Computed values

[EAM (force field)] AgAl (space group P3m1) (remark: doubtful: it relaxed to a cell whose proportions differ from the given one's by over 8%): average volume per atom = 16.9 Å^3/atom [experiment: AgAl (R-3m): volume = 17.18 Å³/atom (diffraction)]